AgHg₂GaS₄ in #82 by DFT-r2SCAN -> magnetic moment per atom 0.00 μB per atom
Pd₂CoSb in #139 by DFT-r2SCAN -> ρ 10.36 g/cc, E_compound − E_competing phases 223 meV/atom, atomisation energy per atom 3.98 eV per atom, DOS(E_F) 0.41 per eV per atom
ScSb₃S₆ in #11 by DFT-r2SCAN -> V/N 25.5 Å3/atom
Sr4PbO6 in R-3c by DFT-HSE06 -> formation enthalpy -2.27 eV per atom
Y5Co22Al3 in Cmmm by DFT-r2SCAN -> ρ 7.11 g/cc, E_compound − E_competing phases 25 meV/atom, atomisation energy per atom 4.69 eV per atom, DOS(E_F) 0.68 per eV per atom
PbMn₂F₆ in #31 by r2SCAN+U -> spontaneous weak-ferromagnetic magnetisation μ_0M 2.4 mT
Gd₂CuO₄ in #139 by r2SCAN+U -> V/N 12.8 Å3/atom; vs experimental value: volume 12.85 Å³/atom (diffraction)
La₂Be₂GeSi in #187 by DFT-r2SCAN -> formation enthalpy -0.65 eV per atom
BN2 in Pa-3 by DFT-r2SCAN -> shear modulus G 204 GPa, elastic modulus (E) 507 GPa
ScMnInBi3 in P4/mbm by r2SCAN+rVV10 -> V/N 25.4 Å3/atom
YGePo in #164 by DFT-r2SCAN -> V/N 30.4 Å3/atom
CaAs₂P in #2 by DFT-r2SCAN -> magnetic moment per atom 0.00 μB per atom
Be4Ni3Al5O16 in P1, (1-11) surface by DFT-r2SCAN -> surface energy 1.73 J/m^2
KGaSe₂ in #36, no spin by DFT-r2SCAN -> formation enthalpy -1.02 eV per atom
Nb₃Mo₂C in #11, no spin by DFT-r2SCAN -> ρ 8.70 g/cc, atomisation energy per atom 6.60 eV per atom, DOS(E_F) 0.571 per eV per atom
Sr₄SiSe₂ in #122 by DFT-r2SCAN -> ρ 4.10 g/cc, E_compound − E_competing phases 80 meV/atom, atomisation energy per atom 3.89 eV per atom